We ran HSEsol on a Pd-for-Au substitution (6-fold site) in Ca2Au9Sn (C2/m) (site fraction 1/27) and found that its N(E) within ~0.4 eV of E_F is 0.275 states/eV per atom.
We ran DD-r2SCANH on Co substituting for Ag in Ag3NO3Se (R3c) (1 in 12) (remark: doubtful: the moment doesn't fit the electron count, so bands are partly filled on this k-mesh) and found that its computed width of the largest electronic gap close to E_F is 1.329 eV, its computed energy gap between occupied and unoccupied states is 0.000 eV, its cell spin magnetic moment is 2.75 μ_B and its maximum local spin moment is 2.614 μ_B.
We ran HSE on Ta substituting for Ti in ZrTi2N4 (Cmcm) (1 in 12) and found that its N(E) within ~0.4 eV of E_F is 0.049 states/eV per atom.
We ran HSE on Al substituting for Ga in YCu3Ga2 (P6/mmm) (1 in 12) and found that its energy of substitution is -0.07 eV.
When a Cl-for-B substitution in hexagonal TiB2 (site fraction 1/16) is calculated with TPSS (remark: doubtful: it includes the strain energy of another functional's geometry), the energy of substitution is 8.54 eV.
When a W-for-Ti substitution in delta′-Ti2N (site fraction 1/20) is calculated with r2SCAN+SOC (remark: doubtful: it includes the strain energy of another functional's geometry), the energy of substitution is 1.84 eV.
When the (001) face of ordered PbS0.25Se0.5Te0.25 (C2/m) (14.2 Å thick layer) is calculated with PET-MAD-S 1.6 (machine-learned potential), the surface energy is 0.37 J/m2.
When a neutral Ir vacancy defect (5-fold site) in La2Ir3ZnGe4 (C222) (30-atom supercell, elemental reference states) is calculated with r2SCAN+SOC (remark: doubtful: it includes the strain energy of another functional's geometry), the E_form is 1.46 eV.
When the (010) surface of La6P5S (C2/m) (18.9 Å film) is calculated with GGA-PBEsol, the N(E) within ~0.2 eV of E_F is 0.258 states/eV per atom.
When Hf2Pt2AlBi (I-42d) is calculated with PET-MAD-S 1.6 (machine-learned potential), the K_0 is 130 GPa.
We ran GGA-PBEsol on ordered Sr0.25Ca1.75NH (R3m) and found that its G_VRH is 41.50 GPa, its Hill-averaged Young's modulus is 100.2 GPa, its ΔE_mix vs. Fd-3m Sr2NH and Fd-3m Ca2NH is 7.874 meV per atom, its Hill-averaged Poisson ratio is 0.207, its aggregate compressional wave velocity V_P is 6.351 km/s and its shear sound speed (polycrystalline) is 3.860 km/s.
We ran PBEsol+DMFT on a Pb-for-Sn substitution in Y6NiSn2 (P-62m) (site fraction 1/6) and found that its largest long-lived d-shell local moment in the paramagnetic state is 0.050 μ_B and its max. instantaneous d moment is 1.037 μ_B.
When FePt (C2/m) is calculated with OFR2, the net magnetization is 1.64 Bohr magnetons per atom. When FePt (P4/mmm) is measured, the net moment is 1.7 μB/atom.
When a Si-for-P substitution (site 5 of 7) in Ga2Al5P7 (R3m) (site fraction 1/21) is calculated with GGA-PBEsol, the energy of substitution is 2.62 eV.
We ran HSEsol on the (010) face of AlNbO4 (P21212) (9.9 Å thick layer) and found that its EA is 3.79 eV.
When a sheet of TiSn4S8Se2 (C2/m) (1 layer) is calculated with r2SCAN+D3(BJ), the avg. NN distance r_NN is 2.549 Å, the distance between the outermost atomic planes is 3.367 Å, the a is 3.639 Å and the cell length b is 31.74 Å.